## ordered BeGe0.5Si0.5N2 [Pc]
r²SCAN results
formation energy: -1.08 eV/atom

## Sr2Ir [Fm-3m]
r²SCAN results
formation energy: -0.11 eV/atom

## CsGdBeTe3 [Cmcm]
r²SCAN results
formation energy: -1.23 eV/atom

## Ti4Al [Imma]
r²SCAN results
formation energy: -0.19 eV/atom

## K2PtC2 [P-3m1]
HSE results
formation energy: -0.12 eV/atom

## ThAuSi [P-6m2]
r²SCAN results
formation energy: -0.84 eV/atom

## Ba3Ta2O8 [R-3m]
r2SCANh results
formation energy: -3.24 eV/atom

## BaSbF5 [Pbcm]
r2SCAN+rVV10 results
formation energy: -3.31 eV/atom

## Ca3Al2P4 [C2/c]
r²SCAN results
formation energy: -1.19 eV/atom

## MgGaAlS4 [I-4]
r²SCAN results
formation energy: -1.23 eV/atom

## K2PtAs2 [Cmcm]
HSE results
formation energy: -0.60 eV/atom

## TbBiSe3 [R3m]
r²SCAN results
formation energy: -1.28 eV/atom

## orthorhombic WF6
r2SCAN+rVV10 results
formation energy: -2.91 eV/atom
expt.: WF6 (phase not stated): formation enthalpy -418.2 kcal/mol (solid, referred to 298 K, above its melting point)

## YCu2ScTe4 [P2/m]
HSE results
formation energy: -1.05 eV/atom

## As4Te3 [R-3m]
r2SCAN+rVV10 results
formation energy: 0.04 eV/atom

## rock-salt ScAs [Fm-3m]
r²SCAN results
formation energy: -1.59 eV/atom
expt.: formation enthalpy -268 kJ/mol (298 K, thermochemical tables)

## Ta2Ga [I4/mcm]
r²SCAN results
formation energy: -0.31 eV/atom

## TiTa2O6 [P-1]
r²SCAN results
formation energy: -3.04 eV/atom

## Ru2Si [Pnma]
optB86b-vdW results
formation energy: -0.36 eV/atom

## CaTiO3 [R-3c]
B3LYP results
formation energy: -3.44 eV/atom
expt.: CaTiO3 (Pnma): formation enthalpy -1658.5 kJ/mol (298 K)

## Ir3Si5 [P2_1/c]
r²SCAN results
formation energy: -0.67 eV/atom

## Mn3OF5 [Cmmm]
r²SCAN results
formation energy: -2.72 eV/atom

## InSe [R3m]
HSE06+D3 results
formation energy: -0.60 eV/atom
expt.: formation enthalpy -118 kJ/mol (at 298 K)

## TlCuHfSe3 [Cmcm]
r²SCAN results
formation energy: -1.00 eV/atom